{"compound": "tetragonal La₂ScAlO₆", "space_group": "P4/mmm, no. 123", "system": "at 3 GPa", "method": "MACE-MPA-0 (machine-learned potential)", "mean atomic volume [Å3/atom]": 12.1}
{"compound": "chalcopyrite CuInS₂", "expt.": "formation enthalpy -222 kJ/mol, or -0.574 eV per atom (give or take 0.034, from 902 to 1,110 K, by Knudsen-cell mass spectrometry)", "method": "GGA-PBEsol", "E_form [eV/atom]": -0.51}
{"compound": "TaAg", "space_group": "P4/nmm", "method": "SCAN", "mean atomic volume [Å3/atom]": 17.4}
{"compound": "monoclinic TiHf₂VO₈", "space_group": "P2, no. 3", "method": "GGA-PBEsol", "ρ [g/cc]": 6.527, "average nearest-neighbor distance ⟨d_NN⟩ [Å]": 1.933, "unit-cell edge length a [Å]": 5.446, "b [Å]": 5.463, "c lattice constant [Å]": 5.675, "lattice angle β of the conventional cell [deg]": 118.4}
{"compound": "hcp Fe", "space_group": "P6₃/mmc, no. 194", "system": "+3.38% shear strain between [1-100] and [11-20]", "method": "GGA-PBE", "electronic density of states near the Fermi level (within about 0.2 eV) [states/eV per atom]": 1.139, "average electron speed at the Fermi level [10⁵ m/s]": 3.899, "strain-induced change in total energy [meV per atom]": 6.714, "tangential stress [GPa]": 6.151}
{"compound": "ZrSSe", "system": "two-dimensional (2D) nanosheet", "method": "PBE+SOC", "E_vac − E_CBM [eV]": 5.29}
{"compound": "ordered Sn₀.₅Si₀.₅SSe", "system": "two-dimensional (2D) nanosheet, +1.5% biaxial strain in its plane", "method": "r²SCAN+D3(BJ)", "remark": "doubtful", "E_vac − E_CBM [eV]": 5.87}
{"compound": "LiCoF4", "space_group": "P21/c", "expt.": "ordered moment 3.62 μB (for Co, at 2 K, by neutron diffraction, on a powder)", "method": "GGA-PBEsol", "remark": "not the ground state", "highest spin moment of any atom [Bohr magnetons]": 3.102}
{"compound": "orthorhombic AlB₃N₄", "space_group": "Imm2, no. 44", "system": "at 4 GPa", "method": "r²SCAN+D3(BJ)", "distance from aluminum to the furthest atom in its first coordination sphere [Å]": 1.680, "volume strain ε_V [%]": -8.764}
{"compound": "beta-quartz SiO₂", "system": "+0.5% uniaxial strain along [1-100]", "method": "GLLB-SC", "remark": "doubtful", "reciprocal of the direction-averaged inverse hole effective mass [mₑ]": 2.984}
{"compound": "lanarkite (Pb₂SO₅)", "expt.": "volume 15.61 Å³/atom (diffraction)", "method": "r²SCAN+rVV10", "mean atomic volume [Å3/atom]": 15.3}
{"compound": "Pb3Ti2SiO9", "space_group": "P4/mmm", "system": "at 10 GPa", "method": "GGA-PBEsol", "unit-cell edge length a [Å]": 3.821, "c lattice constant [Å]": 11.26, "ρ [g/cc]": 8.989, "average nearest-neighbor distance ⟨d_NN⟩ [Å]": 2.019, "shortest Si–neighbor distance in the first coordination shell [Å]": 1.714, "distance from silicon to the furthest atom in its first coordination sphere [Å]": 1.910}